BaCa2Zn (Immm)
functional: r2SCAN meta-GGA
total magnetic moment per atom: 0.00 Bohr magnetons per atom

alpha-GeTe (R3m)
functional: vdW-DF3-opt2
shear modulus (isotropic average): 27.9 GPa
isotropic modulus of elasticity E: 66.8 GPa
orientation-averaged Poisson's ratio: 0.199
second-order elastic constant C11: 94.2 GPa
second-order elastic constant C12: 17.5 GPa
second-order elastic constant C13: 21.5 GPa
observed: shear modulus 23.4 GPa (ultrasonic pulse-echo time of flight), Young's modulus 58.5 GPa (rhombohedral, ceramic, 300 K, derived from ultrasonic sound velocities), Poisson's ratio 0.27 (resonant ultrasound spectroscopy at room temperature)

MgRuIr2Ga4 (R-3m)
functional: r2SCAN meta-GGA
main component Vzz of the EFG tensor at Ir: -1.74 ×10²¹ V/m²
EFG asymmetry (Ir): 0.00
magnitude of the Ir quadrupole coupling constant: 34.4 MHz
highest nuclear quadrupole resonance frequency of iridium: 17.2 MHz

NiCr2S4 (C2/m)
functional: r2SCAN meta-GGA
antiferromagnetic ordering temperature: 157 K
TMF: 255 K
observed: Néel temperature 180 K (by neutron diffraction, on a powder)

Ti6Ga2C (Fm-3m)
functional: r2SCAN meta-GGA
remark: elastically unstable
elastic tensor component C44: 88.5 GPa

monolayer BiTeBr stacked on monolayer In2Se3-tet
functional: HSE06 with a spin-orbit shift
remark: unreliable, as it has next to no gap
computed band gap of In2Se3-tet: 1.504 eV
computed band gap of BiTeBr: 1.226 eV

Rb3Cu2PdCl9 (P-3m1)
functional: HSE06 hybrid DFT
largest sphere-integrated Pd moment magnitude: 1.05 Bohr magnetons
largest sphere-integrated Cu moment magnitude: 0.54 Bohr magnetons

Mo5C2 (C2/c)
functional: r2SCAN meta-GGA
lowest bulk plasmon energy: 23.69 eV
energy width ΔE of the hyperbolic window: 0.00 eV

EuAuAs (P63/mmc)
functional: r2SCAN meta-GGA
main component Vzz of the EFG tensor at Eu: -0.41 ×10²¹ V/m²
magnitude of the Eu quadrupole coupling constant: 9.02 MHz
highest nuclear quadrupole resonance frequency of europium: 2.71 MHz
main component Vzz of the EFG tensor at Au: 39.1 ×10²¹ V/m²
EFG asymmetry (Au): 0.00

RbAgPuS3 (Cmcm)
functional: r²SCAN+rVV10 shifted to the HSE06 gap
absorption coefficient at 589 nm from direct transitions: 19 per μm

tetragonal BaTiO3 (P4mm), on the r2SCAN structure
functional: G0W0 from r²SCAN, plus r²SCAN's shift by spin-orbit coupling
computed bandgap energy: 3.34 eV
observed: band gap 3.3 eV (tetragonal)

Mg2CrNb2O8 (C2/c)
functional: r²SCAN + SOC
orbital moment per Cr atom for M ∥ [−0.34 0 1]: -0.031 Bohr magnetons
orbital moment per Nb atom for M ∥ [−0.34 0 1]: -0.002 Bohr magnetons
m_orb(Nb) for M ∥ b: -0.002 Bohr magnetons

LaBiO4 (C2/c), tungsten-on-bismuth substitution, in equilibrium with the phases into which the crystal would decompose
functional: r²SCAN with HSE06 band edges
formation energy at the VBM for charge state +1: -1.66 eV

Mg2Ir2Zn3 (C2/m), 193Ir Mössbauer spectrum
functional: r2SCAN meta-GGA
quadrupole splitting ΔEQ of Ir: -0.81 mm/s
main component Vzz of the EFG tensor at Ir: -4.66 ×10²¹ V/m²
EFG asymmetry (Ir): 0.88

Na2CoMn2S6 (C2/m)
functional: HSE06 hybrid DFT
computed bandgap energy: 0.20 eV

AgBiMgTe3 (P21/m)
functional: r²SCAN+rVV10
main component Vzz of the EFG tensor at Mg: -2.45 ×10²¹ V/m²
EFG asymmetry (Mg): 0.12
magnitude of the Mg quadrupole coupling constant: 11.8 MHz
highest nuclear quadrupole resonance frequency of magnesium: 3.53 MHz